Ga<sub>2</sub>GeTe in Pmc2<sub>1</sub>; r2SCAN+rVV10; calculated energy gap: 0.58 eV
InNbRu<sub>2</sub> in Fm-3m; r2SCAN; calculated energy gap: 0.00 eV
BIBO (BiB<sub>3</sub>O<sub>6</sub>); an optimally tuned hybrid with spin-orbit coupling; calculated energy gap: 6.41 eV; vs measured: band gap = 4.55 eV (single crystal)
Cs₄TaP₃ in No. 71; r2SCAN+rVV10; calculated energy gap: 0.45 eV
CuBeGe2SiAs5 in P1; HSE06; calculated energy gap: 1.10 eV
GaSnO<sub>4</sub>B in Pbcn; HSE06; calculated energy gap: 2.47 eV
YAu5 in F-43m, no spin; r2SCAN; calculated energy gap: 0.00 eV
LuOI in C2/m; HSE06; calculated energy gap: 4.23 eV
Zn<sub>10</sub>Cs<sub>2</sub>P<sub>3</sub>I<sub>13</sub> in Cm; r2SCAN+rVV10; calculated energy gap: 2.67 eV
SrCaTe2O6 in P-1; r2SCAN; calculated energy gap: 3.32 eV
In2GaAlP4 in I-42m; QSGW; calculated energy gap: 2.50 eV; vs measured: Al0.25Ga0.25In0.5P (alloy, F-43m): band gap = 2.25 eV (disordered alloy, at direct-indirect crossover composition)
AlInSiS<sub>4</sub> in I222; HSE06; calculated energy gap: 3.53 eV
IrRb<sub>2</sub>As<sub>2</sub> in Amm2; r2SCAN; calculated energy gap: 0.06 eV
SrY3Pt2As4 in R3m; r2SCAN; calculated energy gap: 0.00 eV
TbNdO<sub>3</sub> in P3m1; r2SCAN (remark: 4f levels left out); calculated energy gap: 4.44 eV
SmSCl in Pmmn; r2SCAN+rVV10 (remark: 4f levels left out); calculated energy gap: 3.06 eV
ZrNi4Be8 in I4/mmm; PBE; calculated energy gap: 0.00 eV
1T-TaSe<sub>2</sub> in P-3m1; r2SCAN; calculated energy gap: 0.00 eV; vs measured: TaSe2 (phase not stated): band gap = 0 eV (a metal, no gap)
LiNbF6 in Fm-3m; HSE06; calculated energy gap: 7.43 eV
Bi<sub>2</sub>PdZr<sub>3</sub>Hf<sub>3</sub> in P-62m; r2SCAN; calculated energy gap: 0.00 eV
Hg<sub>6</sub>PF<sub>9</sub>Te<sub>4</sub> in I4/m; HSE06; calculated energy gap: 3.11 eV
CuLi<sub>4</sub>Cl<sub>3</sub> in Pm-3m; HSE06; calculated energy gap: 3.15 eV
zinc-blende BP in F-43m; r2SCAN; calculated energy gap: 1.41 eV; vs measured: band gap = 2.0 eV (300 K)
Sn<sub>2</sub>CaBr<sub>6</sub> in P-31m; DD-r2SCANH with spin-orbit coupling; calculated energy gap: 3.87 eV
GaTeCl in P3m1; HSE06+D3; calculated energy gap: 2.71 eV
RbGeI3 in Pm-3m; HSE06; calculated energy gap: 0.63 eV
CaLaFe4B4 in P4/mmm; r2SCAN+rVV10; calculated energy gap: 0.00 eV
Zn<sub>5</sub>I<sub>2</sub>O<sub>12</sub> in R-3; HSE06; calculated energy gap: 2.57 eV
Na2CaSiO4 in I-4; HSE06; calculated energy gap: 5.23 eV
ZrThTe<sub>2</sub> in P4/mmm; r2SCAN+rVV10; calculated energy gap: 0.00 eV
TaMgSrN<sub>3</sub> in Cc; DD-r2SCANH with spin-orbit coupling; calculated energy gap: 4.61 eV
ZnLi<sub>4</sub>O<sub>3</sub> in C2; r2SCAN; calculated energy gap: 3.63 eV